DFT results

optB88-vdW gives AuAg7InSn (Pm, no. 6) (-0.8% uniaxial strain along [001]) a density of states within about 0.2 eV of the Fermi energy of 0.308 states/eV per atom. PBE gives VFe2Be (Fm-3m, no. 225) a density of states within about 0.2 eV of the Fermi energy of 0.809 states/eV per atom, an average electron speed at the Fermi level of 2.393 10⁵ m/s, a near-EF spin polarization of -67.09 % and a max. atomic spin moment ms of 0.544 μB. PBE predicts that CdI2-type PtSe2 has a density of states within about 0.2 eV of the Fermi energy of 0.233 states/eV per atom. PBE predicts that Na2ScBiSb (P4/nmm, no. 129) (+1.6% biaxial strain in the (001) plane) has a density of states within about 0.2 eV of the Fermi energy of 0.834 states/eV per atom. PBEsol gives CaTlBi (F-43m) (remark: doubtful) a density of states within about 0.2 eV of the Fermi energy of 0.461 states/eV per atom. PBEsol predicts that LaPt2Si (R-3m) has a density of states within about 0.2 eV of the Fermi energy of 0.445 states/eV per atom and an average electron speed at the Fermi level of 6.235 10⁵ m/s. PBE gives HfTi2CN2 (I4mm, no. 107) a density of states within about 0.2 eV of the Fermi energy of 0.332 states/eV per atom, an intraband plasma frequency ωp (isotropic average) of 5.612 eV, an unscreened plasma energy in the basal plane of 6.405 eV, a Drude plasma energy ħω_p along the c axis of 3.526 eV, a direction-averaged ρλ of 9.992 10⁻¹⁶ Ω m² and an in-plane ρλ product of 7.963 10⁻¹⁶ Ω m². LDA predicts that TiTaO4 (I-4m2, no. 119) has a density of states within about 0.2 eV of the Fermi energy of 0.704 states/eV per atom, a near-EF spin polarization of 85.53 % and a max. atomic spin moment ms of 0.626 μB. PBEsol predicts that PtCo2Si6 (Immm, no. 71) has a density of states within about 0.2 eV of the Fermi energy of 0.302 states/eV per atom. PBEsol predicts that CsCl-type NiAl (-3% biaxial strain in the (110) plane) has a density of states within about 0.2 eV of the Fermi energy of 0.397 states/eV per atom, an average electron speed at the Fermi level of 7.209 10⁵ m/s, an energy relative to the unstrained structure of 27.30 meV per atom and a direction-averaged in-plane stress σip (positive for tension) of -13.00 GPa. PBE+D3 predicts that HgGa2As2 (Cmmm, no. 65) (remark: doubtful: the k-mesh, or the interpolation on it, may be too coarse) has a density of states within about 0.2 eV of the Fermi energy of 0.417 states/eV per atom. vdW-DF-cx gives TaMoS4 (P-6m2, no. 187) (-1.2% biaxial strain in the (0001) plane) a density of states within about 0.2 eV of the Fermi energy of 0.389 states/eV per atom. PBEsol predicts that a sheet of V3SSe2Te3 (on the lattice of Pt3SSe2Te3) (remark: doubtful) has a density of states within about 0.2 eV of the Fermi energy of 1.030 states/eV per atom. LDA predicts that a sheet of NbSnSe2Te2 (+1.2% biaxial strain in its plane) has a density of states within about 0.2 eV of the Fermi energy of 0.430 states/eV per atom. r2SCAN predicts that VNbTa2Si2 (Amm2, no. 38) (at 6 GPa) has a density of states within about 0.2 eV of the Fermi energy of 0.497 states/eV per atom. vdW-DF-cx gives Li2PtGa (F-43m) a density of states within about 0.2 eV of the Fermi energy of 0.347 states/eV per atom and an average electron speed at the Fermi level of 8.435 10⁵ m/s. PBEsol gives SrPd2As2 (I4/mmm, no. 139) (at 8 GPa) a density of states within about 0.2 eV of the Fermi energy of 0.344 states/eV per atom. PW91 gives ZrW2N3 (Immm, no. 71) a density of states within about 0.2 eV of the Fermi energy of 0.463 states/eV per atom. PBEsol predicts that CrSeTe (P3m1, no. 156) has a density of states within about 0.2 eV of the Fermi energy of 0.520 states/eV per atom, an average electron speed at the Fermi level of 4.373 10⁵ m/s, a near-EF spin polarization of 55.40 % and a max. atomic spin moment ms of 2.460 μB. PBEsol predicts that ZrPb3C4 (Pm, no. 6) (at 3 GPa) has a density of states within about 0.2 eV of the Fermi energy of 0.265 states/eV per atom. optB88-vdW predicts that Ni2Zn2SbAs (P4mm) (-1.5% uniaxial strain along [001], other dimensions held) has a density of states within about 0.2 eV of the Fermi energy of 0.433 states/eV per atom. r²SCAN+rVV10 gives LaZn3C2 (P6/mmm, no. 191) (remark: doubtful) a density of states within about 0.2 eV of the Fermi energy of 0.338 states/eV per atom. LDA predicts that BaCuPbO4 (I4mm, no. 107) has a density of states within about 0.2 eV of the Fermi energy of 0.395 states/eV per atom. PBE predicts that fluorite-type Al2Cu (Fm-3m, no. 225) (at 10 GPa) has a density of states within about 0.2 eV of the Fermi energy of 0.274 states/eV per atom and an average electron speed at the Fermi level of 11.53 10⁵ m/s. PBE gives Ba3LaPb2 (Immm) a density of states within about 0.2 eV of the Fermi energy of 0.990 states/eV per atom. PBE predicts that Cu3SbSe4 (R3m, no. 160) (at 4.5 GPa) has a density of states within about 0.2 eV of the Fermi energy of 0.542 states/eV per atom. r²SCAN+rVV10 gives cubic Laves phase ZrFe2 (-2.25% uniaxial strain along [110]) a density of states within about 0.2 eV of the Fermi energy of 0.535 states/eV per atom, a near-EF spin polarization of -0.64 % and a max. atomic spin moment ms of 2.249 μB. As measured, ZrFe2 (Fd-3m) has an ordered moment of 2.11 μB (for Fe, leaving out a diffuse negative magnetisation, at 4.2 K, by polarised neutron diffraction, on a single crystal). PBEsol predicts that MgCd2CoO4 (P3m1, no. 156) (remark: not the ground state) has a density of states within about 0.2 eV of the Fermi energy of 0.252 states/eV per atom, a near-EF spin polarization of -85.82 % and a max. atomic spin moment ms of 2.353 μB. LDA (VWN) predicts that Pt3In3Sn2 (Pmm2, no. 25) has a density of states within about 0.2 eV of the Fermi energy of 0.362 states/eV per atom. r2SCAN gives PtAgCuTa (Pmmm) (remark: doubtful) a density of states within about 0.2 eV of the Fermi energy of 0.665 states/eV per atom and an average electron speed at the Fermi level of 3.825 10⁵ m/s. PBE predicts that CoAs (Pnma, no. 62) has a density of states within about 0.2 eV of the Fermi energy of 0.675 states/eV per atom. r2SCAN gives ZrTaNb2N4 (P3m1, no. 156) a density of states within about 0.2 eV of the Fermi energy of 0.213 states/eV per atom.